Calculated properties

FeRh2Pd in P4/mmm was studied in r2SCAN, where its volume per atom equals 14 Å^3/atom.
Within r2SCAN+U, O6PuTlV in C2 is found to have a volume per atom of 18 Å^3/atom.
BaNp2Rb2S7 in I4/mmm was studied in r2SCAN+rVV10, where its volume per atom equals 30 Å^3/atom.
Within r2SCAN+rVV10, F6Hg3PaSe2 in C2/m is found to have a volume per atom of 19 Å^3/atom.
Within r2SCAN, Al3InY4 in P4/mmm is found to have a volume per atom of 24 Å^3/atom.
Within r2SCAN, CoRh2Te2 in Ibam is found to have a volume per atom of 17 Å^3/atom.
Within r2SCAN, GaPtRh3 in C2/c is found to have a volume per atom of 14 Å^3/atom.
La8Sb3Te4Se in R-3m was studied in r2SCAN+rVV10, where its volume per atom equals 33 Å^3/atom.
Within r2SCAN, LaO6RuSrZn in Pc is found to have a volume per atom of 12 Å^3/atom.
Within r2SCAN, F5KPd2 in Pnma is found to have a volume per atom of 15 Å^3/atom.
MgPdZn in Imma was studied in r2SCAN, where its volume per atom equals 16 Å^3/atom.
Within r2SCAN, Ga2MgPdSc4 in R-3m is found to have a volume per atom of 19 Å^3/atom.
BaH3NaPt in P63/mmc was studied in r2SCAN, where its volume per atom equals 16 Å^3/atom.
Within r2SCAN+U, Cr2Mn3O24P6Ti in P1 is found to have a volume per atom of 12 Å^3/atom.
P3S2SeY6 in C2/m was studied in r2SCAN, where its volume per atom equals 23 Å^3/atom.
Ba2O6SrTc in P21/c was studied in r2SCAN, where its volume per atom equals 16 Å^3/atom.
Within r2SCAN+U, KAc2UO6 in Pnnm is found to have a volume per atom of 19 Å^3/atom.
C15H9N3O2 in P-1 was studied in r2SCAN+rVV10, where its volume per atom equals 9 Å^3/atom.
Within r2SCAN, lanthanum monogermanide (LaGe) in Pnma is found to have a volume per atom of 27 Å^3/atom. In the lab, LaGe (Cmcm) shows a volume of 26.46 Å³/atom (diffraction).
Within r2SCAN+rVV10, I6Na2ScTl in R3 is found to have a volume per atom of 38 Å^3/atom.
AgBaGdPo3 in Cmcm was studied in r2SCAN+rVV10, where its volume per atom equals 34 Å^3/atom.
Within r2SCAN+rVV10, Cs2P in P-1 is found to have a volume per atom of 54 Å^3/atom.
Within r2SCAN, LaYRu2Sn2 in Cm is found to have a volume per atom of 23 Å^3/atom.
Within r2SCAN, O7Sb4 in P-1 is found to have a volume per atom of 15 Å^3/atom.
Within r2SCAN, CeN4PaSr2 in P2/m is found to have a volume per atom of 17 Å^3/atom.
C10H16Cl4N6Pd in P-1 was studied in r2SCAN+rVV10, where its volume per atom equals 11 Å^3/atom. Experimentally, it has a volume of 11.10 Å³/atom (110 K, diffraction).
Ca3Pt3Ga8 in C2/m was studied in r2SCAN, where its volume per atom equals 18 Å^3/atom.
Within r2SCAN, CdSeO3 in P21/c is found to have a volume per atom of 16 Å^3/atom. In the lab, it shows a volume of 15.42 Å³/atom (298 K, diffraction).
CaCoGe2O6 in C2/c was studied in r2SCAN+U, where its volume per atom equals 12 Å^3/atom.
Within r2SCAN, As2MnNiZr4 in Pm is found to have a volume per atom of 18 Å^3/atom.
Am2Hf2O7 in Fd-3m was studied in r2SCAN, where its volume per atom equals 14 Å^3/atom.
Fe2Sn3Ti3 in P-62m was studied in r2SCAN, where its volume per atom equals 17 Å^3/atom.